According to r2SCAN+D3, B4Mn [P2_1/c] has a volume per atom of 7 Å^3/atom. As measured, B4Mn (C2/m) has a volume of 7.33 Å³/atom (diffraction). At the vdW-DF2 level, bowieite (Rh2S3) shows a volume per atom of 18 Å^3/atom. Experimentally, Rh2S3 (Pbcn) has a volume of 15.54 Å³/atom (diffraction). At the PBE level, ferrosilite (FeO3Si) [Pbca] shows a volume per atom of 12 Å^3/atom. When it is measured, the volume is 10.94 Å³/atom (diffraction). At the revPBE+D3 level, brown phase BaCuNd2O5 shows a volume per atom of 15 Å^3/atom. As measured, BaCuNd2O5 (P4/mbm) has a volume of 14.49 Å³/atom (diffraction). According to LAK, K3CdB5O10 [P21/c] has a volume per atom of 13 Å^3/atom. When K3CdB5O10 (P21/c) is measured, the volume is 13.75 Å³/atom (296 K, diffraction). At the r2SCAN+D3 level, TeZn shows a volume per atom of 28 Å^3/atom. In experiments on TeZn (F-43m), the volume is 28.22 Å³/atom (diffraction). According to LDA, SiI4 [Pa-3] has a volume per atom of 38 Å^3/atom. When SiI4 (Pa-3) is measured, the volume is 42.98 Å³/atom (diffraction). According to revPBE, L21 InMnNi2 has a volume per atom of 14 Å^3/atom. When it is measured, the volume is 14.01 Å³/atom (diffraction). At the HSE06 level, tetragonal BiOCl [P4/nmm] shows a volume per atom of 20 Å^3/atom. Experimentally, BiOCl (P4/nmm) has a volume of 18.52 Å³/atom (diffraction). According to LAK, cubic F3KZn has a volume per atom of 13 Å^3/atom. In the lab, it shows a volume of 13.29 Å³/atom (diffraction). According to PBE, SrTa2O6 [Pnma] has a volume per atom of 14 Å^3/atom. Measurements on SrTa2O6 (Pnma) find a volume of 13.12 Å³/atom (diffraction). According to revPBE, Sm2Ti2O5S2 [I4/mmm] has a volume per atom of 16 Å^3/atom. As measured, it has a volume of 15.22 Å³/atom (diffraction). At the PBE level, SiP2O7 [Pa-3] shows a volume per atom of 12 Å^3/atom. Experimentally, SiP2O7 (P21/c) has a volume of 10.88 Å³/atom (diffraction). According to r2SCAN+rVV10, Be2SiO4 [R-3] has a volume per atom of 9 Å^3/atom. In experiments on it, the volume is 8.82 Å³/atom (diffraction). At the revPBE+D3 level, AsS4Tl3 fangite (remark: D3 may have made this false) shows a volume per atom of 33 Å^3/atom. Experimentally, it has a volume of 27.39 Å³/atom (diffraction). At the rev-vdW-DF2 level, B12Ga3IK3S12Sm [P6_322] shows a volume per atom of 21 Å^3/atom. Experimentally, it has a volume of 21.05 Å³/atom (293 K, diffraction). According to HSE06, Sb5O7I [P21/c] has a volume per atom of 21 Å^3/atom. Measurements on it find a volume of 19.20 Å³/atom (diffraction). At the revPBE+D3 level, Tl2TeBr6 [P4/mnc] (remark: D3 may have made this false) shows a volume per atom of 35 Å^3/atom. When it is measured, the volume is 33.10 Å³/atom (diffraction). At the r2SCAN+rVV10 level, Cs2Sb [Pnma] shows a volume per atom of 47 Å^3/atom. As measured, it has a volume of 46.27 Å³/atom (diffraction). According to vdW-DF3-opt2, RuSe2 [Pa-3] has a volume per atom of 18 Å^3/atom. Measurements on RuSe2 (Pa-3) find a volume of 17.41 Å³/atom (diffraction). According to RPBE, MgCu2-type Al2Sc has a volume per atom of 19 Å^3/atom. At the rev-vdW-DF2 level, P2S6Sn [R3] shows a volume per atom of 23 Å^3/atom. According to PBE, Cs2CdGe3Se8 [P212121] has a volume per atom of 35 Å^3/atom. In experiments on Cs2CdGe3Se8 (P212121), the volume is 31.10 Å³/atom (293 K, diffraction). According to optB88-vdW, rock-salt MnO [Fm-3m] has a volume per atom of 11 Å^3/atom. Measurements on it find a volume of 10.99 Å³/atom (diffraction). At the PBEsol level, L12 NbRh3 shows a volume per atom of 14 Å^3/atom. In the lab, NbRh3 (Pm-3m) shows a volume of 14.34 Å³/atom (diffraction). According to rev-vdW-DF2, Na2ZnGe2Se6 [I4/mcm] has a volume per atom of 26 Å^3/atom. In experiments on Na2ZnGe2Se6 (I4/mcm), the volume is 25.62 Å³/atom (293 K, diffraction). According to PBEsol, chalcopyrite AgGaSe2 has a volume per atom of 24 Å^3/atom. When it is measured, the volume is 24.42 Å³/atom (diffraction). At the LDA level, blue vitriol (CuSO4·5H2O) shows a volume per atom of 8 Å^3/atom. As measured, it has a volume of 8.55 Å³/atom (295 K, diffraction). According to revPBE+D3, Sc5Sn3 [P6_3/mcm] has a volume per atom of 22 Å^3/atom. In experiments on it, the volume is 22.85 Å³/atom (diffraction). According to rVV10, rock-salt ThN [Fm-3m] has a volume per atom of 18 Å^3/atom. Measurements on it find a volume of 17.01 Å³/atom (diffraction). At the RPBE level, pyrite-type MnTe2 [Pa-3] shows a volume per atom of 28 Å^3/atom. Measurements on MnTe2 (Pa-3) find a volume of 27.89 Å³/atom (diffraction). At the MS2 level, yellow ClIn shows a volume per atom of 28 Å^3/atom. Measurements on it find a volume of 29.56 Å³/atom (diffraction).